First-principles data

| crystal | symmetry | case | measured | theory | remark | result |
|---|---|---|---|---|---|---|
| WMoSe4 | Pmma | two-dimensional (2D) nanosheet, 1 layer | - | DFT-LDA | - | mean electron effective mass 0.51 m_e |
| ZrTiN | Pmn2_1 | - | - | GGA-PBEsol | - | density of states within about 0.2 eV of the Fermi level 0.513 states/eV per atom |
| HfTiO4(1 1 0) surface | C2/m | 10.9 Å film | - | GGA-PBEsol | - | surface energy 0.72 J/m2 |
| ScAlN2 | P3m1 | (11-20) surface, 6.7 Å film | - | GGA-PBEsol | - | mean distance to the nearest neighbour 1.888 Å; distance between the film's outermost nuclei 5.221 Å; shortest distance between two atoms 1.815 Å |
| TiSiO4(1 0 0) surface | Cmmm | 15.7 Å film | - | GGA-PBE | - | surface energy 0.61 J/m2 |
| Sn4S5Se3 | R3m | Ga(Sn) center (next to 4 S and 2 Se), 12.5% Ga | - | HSE06+D3(BJ) | - | computed gap between filled and empty levels 0.000 eV |
| L11 PtCo | R-3m | (11-20) surface, 4.1 Å film | - | GGA-PBEsol | - | density of states within about 0.2 eV of the Fermi level 1.630 states/eV per atom; spin polarisation near the Fermi level -69.79 %; largest spin moment on one atom 2.050 μB |
| ZrTi4N5 | I4/m | O(i)^{×} center, 30-atom cell, from the pure elements | - | SevenNet-l3i5 (machine-learned potential) | - | formation energy 0.60 eV |
| C40 NbSi2 | P6222 | (0001) surface, 6.6 Å film | - | revPBE | - | density of states within about 0.2 eV of the Fermi level 0.887 states/eV per atom |
| MgInAlO4 | Imma | Co(Al) center, 1 in 4 | - | SCAN | doubtful: it includes the strain energy of another functional's geometry | substitution energy 4.72 eV |
| HgInAlTe4 | I-4 | Te(In)^{×} center, 35-atom cell | - | PBE+D3(BJ) | - | net spin moment of the cell 0.978 μB; largest spin moment on one atom 0.395 μB |
| Cd4ZnHg3Se8 | Cm | - | - | Stillinger-Weber (force field) | - | volume 27.2 Å³/atom |
| CsRbTl2Cl6 | F-43m | - | - | r²SCAN | - | hole mass (harmonic mean over directions) 0.609 m_e |
| Ru3Ni | P-6m2 | Mn(Ni) center, under +1% of biaxial strain in the (0001) plane, 1 in 9 | - | AM05 | - | density of states within about 0.4 eV of the Fermi level 1.067 states/eV per atom; spin polarisation near the Fermi level -1.52 %; net spin moment of the cell 3.44 μB; largest spin moment on one atom 2.798 μB |
| HgIn | R-3m | - | - | GGA-PBE | - | density of states within about 0.2 eV of the Fermi level 0.418 states/eV per atom; mean Fermi velocity 12.08 10⁵ m/s |
| MgZn2O3 | P6_3mc | V(Zn)^{×} center (site 1 of 2), 36-atom cell | - | r²SCAN | - | net spin moment of the cell 1.953 μB; largest spin moment on one atom 0.352 μB |
| MnBi2Te4 | R-3m | - | volume 31.69 Å³/atom (diffraction) | vdW-DF-cx | - | volume 31.7 Å³/atom |
| SnPbSi2CGe3 | Pm | - | - | GGA-PBEsol | - | volume 22.0 Å³/atom |
| Si9Ge3N16 | P1 | V(N)^{×} center (site 8 of 16), 28-atom cell | - | revTPSS | - | computed widest gap near the Fermi level 1.959 eV; computed gap between filled and empty levels 0.659 eV |
| Li2TaNbO6 | R3 | V(Li)^{×} center (site 1 of 2), 40-atom cell | - | GGA-PBEsol | - | net spin moment of the cell 0.999 μB; largest spin moment on one atom 0.110 μB |
| LiNH2O3 | P21/c | sheet, 1 layer | - | HSE06@PBE | - | ionization energy 7.49 eV |
| CdZn4Se5 | R3m | (11-20) surface, 6.1 Å film | - | GGA-PBEsol | - | ionization energy 5.67 eV |
| BaSnF4 | P4/nmm | sheet, 1 layer | - | PET-MAD-S 1.6+D3(BJ) (machine-learned potential) | - | formation energy -3.37 eV/atom |
| MgCr2Se4 | Fd-3m | - | - | LAK | - | volume 22.8 Å³/atom |